Simulation summary

When BaCu2Al (P63/mmc) is calculated with HSE06 (remark: without LO-TO splitting), the highest optical phonon frequency at Γ is 291 cm-1.
We ran r²SCAN on tetragonal NiSr2O2F2 (I4/mmm) (remark: without LO-TO splitting) and found that its highest optical phonon frequency at Γ is 472 cm-1.
We ran vdW-DF-C09 on orthorhombic ordered Rb0.5Li0.5CuBr2 (I222) (remark: without LO-TO splitting) and found that its highest optical phonon frequency at Γ is 303 cm-1.
We ran PBEsol on rhombohedral ordered InP0.4As0.2Sb0.4 (R3m) (remark: without LO-TO splitting) and found that its highest optical phonon frequency at Γ is 306 cm-1.
We ran PBEsol on orthorhombic AlNiHf2 (Pmm2) (remark: without LO-TO splitting) and found that its highest optical phonon frequency at Γ is 342 cm-1.
We ran HSE06 on rhombohedral barium fluosilicate (BaSiF6) (R-3m) (+3% uniaxial strain along [0001], other dimensions held) (remark: without LO-TO splitting) and found that its highest optical phonon frequency at Γ is 712 cm-1.
When LaPd (Cmcm) is calculated with PET-MAD-S 1.6 (machine-learned potential) (remark: without LO-TO splitting), the highest optical phonon frequency at Γ is 115 cm-1.
When cubic Al2CuRu (Fm-3m) is calculated with PBEsol (remark: without LO-TO splitting), the highest optical phonon frequency at Γ is 326 cm-1.
When PdTe2 (P-3m1) is calculated with r²SCAN+D3(BJ) (remark: without LO-TO splitting), the highest optical phonon frequency at Γ is 182 cm-1.
We ran r²SCAN on wurtzite gallium monophosphide (P6_3mc) (remark: without LO-TO splitting) and found that its highest optical phonon frequency at Γ is 376 cm-1. In the lab, GaP (zinc blende, F-43m) shows a highest zone-centre phonon of 367 cm⁻¹ (Raman spectroscopy).
We ran PET-OMat-S (machine-learned potential) on CaF2-type cobalt disilicide (remark: without LO-TO splitting) and found that its highest optical phonon frequency at Γ is 342 cm-1.
We ran PBEsol on Ta2Nb3TiC6 (P3m1) (remark: without LO-TO splitting) and found that its highest optical phonon frequency at Γ is 687 cm-1.
When tetragonal PtLa2CaSr (P4/mmm) is calculated with PBEsol (remark: without LO-TO splitting), the highest optical phonon frequency at Γ is 204 cm-1.
We ran PBEsol on orthorhombic ZnBeSeTe (Pmm2) (+1.2% uniaxial strain along [001]) (remark: without LO-TO splitting) and found that its highest optical phonon frequency at Γ is 489 cm-1.
When orthorhombic Hg3SeTe2 (Pmm2) is calculated with PBEsol (remark: without LO-TO splitting), the highest optical phonon frequency at Γ is 165 cm-1.
We ran HISS on cubic stannic selenide (SnSe2) (Pa-3) (remark: without LO-TO splitting) and found that its highest optical phonon frequency at Γ is 285 cm-1.